First-principles data

## Ag5InSnSb [Pmm2]
PBEsol results
a: 4.839 Å
unit-cell edge length b: 6.221 Å
c lattice constant: 5.200 Å

## Mg2Zn3O5 [R-3m], Cu substituting for Zn (site 2 of 2), 1 in 12
PBE results
a: 3.048 Å
c lattice constant: 37.27 Å
average nearest-neighbor distance at the 6-coordinate dopant site: 2.168 Å
per-atom volume change ΔV/V_0: -0.018 %

## ZrSnS2Se2 [P3m1]
PBE+D3(BJ) results
a: 3.708 Å
c lattice constant: 11.92 Å

## Ta3B4 [Immm], F replacing B (9-fold site), sublattice concentration 1/20
r2SCAN results
a: 3.155 Å
unit-cell edge length b: 3.276 Å
c lattice constant: 14.14 Å
average nearest-neighbor distance at the 2-coordinate dopant site: 2.161 Å
per-atom volume change ΔV/V_0: 1.382 %

## 1T-PtSe2 [P-3m1], As replacing Se, doped at 1 in 18, biaxially strained by +1.6% in the (0001) plane
PBE+D3(BJ) results
a: 3.832 Å
c lattice constant: 4.707 Å
average nearest-neighbor distance at the 3-coordinate dopant site: 2.525 Å
per-atom volume change ΔV/V_0: -0.176 %

## KBa2AsBr2 [Amm2]
PBE results
a: 12.60 Å
unit-cell edge length b: 4.646 Å
c lattice constant: 8.043 Å
density: 3.869 g/cc
mean NN distance: 3.323 Å
average distance from K to its 6 nearest neighbors: 3.393 Å

## Ga4AlPAs4 [I-4m2]
PBEsol results
a: 3.978 Å
c lattice constant: 28.05 Å
density: 4.764 g/cc
mean NN distance: 2.427 Å
minimum atomic pair distance r_min: 2.386 Å

## In4Ga3P6As [Cm], Pb replacing In (site 3 of 4), 25% Pb doping
PBEsol results
a: 17.77 Å
unit-cell edge length b: 4.037 Å
c lattice constant: 10.13 Å
average nearest-neighbor distance at the 4-coordinate dopant site: 2.702 Å
per-atom volume change ΔV/V_0: 3.141 %

## ZrTaC2 [R-3m]
r2SCAN results
a: 3.230 Å
c lattice constant: 15.91 Å

## HfZrN2 [P-6m2], C replacing N, 25% C doping
PBE results
a: 3.195 Å
c lattice constant: 5.500 Å
average nearest-neighbor distance at the 6-coordinate dopant site: 2.284 Å
per-atom volume change ΔV/V_0: 2.025 %

## Ga2Al3As5 [Cm], Si replacing Ga (site 1 of 2), sublattice concentration 1/6
r2SCAN results
a: 7.006 Å
unit-cell edge length b: 4.017 Å
c lattice constant: 16.43 Å
average nearest-neighbor distance at the 4-coordinate dopant site: 2.411 Å
per-atom volume change ΔV/V_0: 0.226 %

## Ga6InAlN8 [P-42m], C replacing N (next to 3 Ga and 1 In), 12.5% C doping
PBEsol results
a: 4.527 Å
c lattice constant: 9.250 Å
average nearest-neighbor distance at the 4-coordinate dopant site: 2.021 Å
per-atom volume change ΔV/V_0: 1.182 %

## Ge7Si [P3m1], Al replacing Si, sublattice concentration 1/4
r2SCAN results
a: 3.984 Å
c lattice constant: 13.12 Å
average nearest-neighbor distance at the 4-coordinate dopant site: 2.449 Å
per-atom volume change ΔV/V_0: 0.669 %

## Mg2OsH6 [Fm-3m], Sc replacing Mg, sublattice concentration 1/8
PBEsol results
a: 6.617 Å
average nearest-neighbor distance at the 12-coordinate dopant site: 2.300 Å
per-atom volume change ΔV/V_0: 0.197 %

## WTiO4 [Pmmm]
r2SCAN results
a: 2.859 Å
unit-cell edge length b: 6.760 Å
c lattice constant: 6.774 Å
density: 7.501 g/cc
mean NN distance: 1.967 Å
average distance from Ti to its 6 nearest neighbors: 1.989 Å

## SnGe2Si3N8 [C2]
r2SCAN results
a: 9.474 Å
unit-cell edge length b: 6.798 Å
c lattice constant: 6.640 Å

## GeSiO4 [Cmmm], Fe replacing Si, sublattice concentration 1/4
PBE results
a: 6.175 Å
unit-cell edge length b: 6.213 Å
c lattice constant: 2.837 Å
average nearest-neighbor distance at the 6-coordinate dopant site: 1.891 Å
per-atom volume change ΔV/V_0: 1.614 %

## InGa3S4 [P3m1], Si replacing Ga (site 2 of 3), sublattice concentration 1/12
PBE+D3(BJ) results
a: 3.659 Å
c lattice constant: 15.55 Å
average nearest-neighbor distance at the 4-coordinate dopant site: 2.269 Å
per-atom volume change ΔV/V_0: -0.697 %

## Si6C5Ge [P1], Sb replacing Ge, sublattice concentration 1/4
PBEsol results
a: 3.127 Å
unit-cell edge length b: 6.525 Å
c lattice constant: 7.274 Å
average nearest-neighbor distance at the 4-coordinate dopant site: 2.417 Å
per-atom volume change ΔV/V_0: 0.929 %

## zircon-type ScPO4 [I41/amd]
PBEsol results
a: 6.587 Å
c lattice constant: 5.779 Å
density: 3.706 g/cc
mean NN distance: 1.647 Å
minimum atomic pair distance r_min: 1.546 Å
measured: a = 6.574, c = 5.791 Å (diffraction), density = 3.71 g/cm³ (pretulite, calculated from X-ray cell)

## SiGe [Imm2], As substituting for Ge, under +1.2% of biaxial strain in the (110) plane, 1 in 16
PBEsol results
a: 3.900 Å
unit-cell edge length b: 3.963 Å
c lattice constant: 5.604 Å
average nearest-neighbor distance at the 4-coordinate dopant site: 2.447 Å
per-atom volume change ΔV/V_0: -0.349 %

## Ti2CN [P4/mmm]
PBEsol results
a: 3.003 Å
c lattice constant: 4.249 Å

## WMo2Si6 [C222], vanadium replacing W, sublattice concentration 1/4
r2SCAN results
a: 4.587 Å
unit-cell edge length b: 7.947 Å
c lattice constant: 6.548 Å
average nearest-neighbor distance at the 10-coordinate dopant site: 2.576 Å
per-atom volume change ΔV/V_0: -0.538 %

## Sn2S3Se, sheet
r2SCAN results
a: 3.715 Å
unit-cell edge length b: 12.84 Å
mean NN distance: 2.592 Å
thickness d from the bottommost to the topmost atom: 3.353 Å
average distance from Sn to its 6 nearest neighbors: 2.610 Å

## TaNb2VO10 [Pm], N replacing O (site 3 of 10), 10% N doping
LDA results
a: 3.821 Å
unit-cell edge length b: 3.813 Å
average nearest-neighbor distance at the 3-coordinate dopant site: 1.983 Å
per-atom volume change ΔV/V_0: 0.500 %

## InAl4P2As3 [R3m]
PBEsol results
a: 4.009 Å
c lattice constant: 49.29 Å
density: 3.700 g/cc
mean NN distance: 2.435 Å
minimum atomic pair distance r_min: 2.373 Å

## L10 FePt [P4/mmm], at a (001) biaxial strain of +1.6%
PBE results
a: 2.767 Å
c lattice constant: 3.709 Å
measured: unstrained FePt (P4/mmm): a = 2.724, c = 3.72 Å (diffraction)

## ZnSiPAs [R3m]
LDA results
a: 3.826 Å
c lattice constant: 18.62 Å

## HfTiSi2, (100)-oriented slab, approximately 7 Å thick, indexed in the unit cell of the ordered structure
PBE results
a: 5.143 Å
unit-cell edge length b: 6.716 Å
mean NN distance: 2.498 Å
thickness d from the bottommost to the topmost atom: 5.757 Å

## MgCaO2 [R-3m]
PBEsol results
a: 3.184 Å
c lattice constant: 15.62 Å

## Ta2WMoC4 [C2], P replacing C (next to 2 Mo, 3 Ta and 1 W), sublattice concentration 1/12
r2SCAN results
a: 5.782 Å
unit-cell edge length b: 10.43 Å
c lattice constant: 2.996 Å
average nearest-neighbor distance at the 6-coordinate dopant site: 2.369 Å
per-atom volume change ΔV/V_0: 3.325 %

## Ge2PBr, freestanding sheet
PBEsol results
a: 3.724 Å
unit-cell edge length b: 4.430 Å
thickness d from the bottommost to the topmost atom: 8.464 Å